Calculated properties

compound; symmetry; system; measured; method; remark; result
AsGaIn3P3; Pm; at 2 GPa; -; r2SCAN meta-GGA; without LO-TO splitting; highest phonon wavenumber at q = 0 (without LO–TO splitting) 360 cm^-1
VTe2 (vanadium ditelluride); R3m; -; VTe2 (C2/m): volume = 24.47 Å³/atom (diffraction); DFT-LDA; -; volume 23.1 Å³/atom
A15 SnV3; -; +0.5% biaxial strain in the (001) plane; unstrained SnV3 (Pm-3n): volume = 15.39 Å³/atom (diffraction); r2SCAN meta-GGA; -; volume 15.1 Å³/atom
HfSSe5TiZr; Cm; -; -; HSE06+D3(BJ); -; volume 22.4 Å³/atom
AlGa2P2Sb; I-4m2; at 1.5 GPa; -; TM; doubtful: the cell isn't fully relaxed; volume 22.1 Å³/atom
AuPdPtSn2; P3m1; -; -; HSE06 hybrid DFT; -; volume 19.5 Å³/atom
CsH2KS2; Pm; +2% biaxial strain in the (100) plane, other dimensions held; -; DFT (PBEsol); without LO-TO splitting; highest phonon wavenumber at q = 0 (without LO–TO splitting) 2567 cm^-1
GaOsTl; I4mm; -; -; r2SCAN meta-GGA; -; formation energy per atom 0.45 eV/atom
CoNi2Pt6Zn3; C2/m; -; -; HSE03; -; "density of states within about 0.4 eV of the Fermi energy 0.277 states/eV per atom; spin polarization near the Fermi level -17.21 %; maximum atom-resolved spin moment 2.570 μ_B"
InBiCl6; P312; -; -; PET-MAD-S 1.6+D3(BJ) (machine-learned potential); -; formation energy per atom -1.32 eV/atom
AuGaLaZn2; I4mm; -; -; r2SCAN+rVV10+SOC; -; volume 19.8 Å³/atom
CsIr3Rb2S6; Cm; +1% biaxial strain in the (001) plane; -; DFT (PBEsol); without LO-TO splitting; highest phonon wavenumber at q = 0 (without LO–TO splitting) 369 cm^-1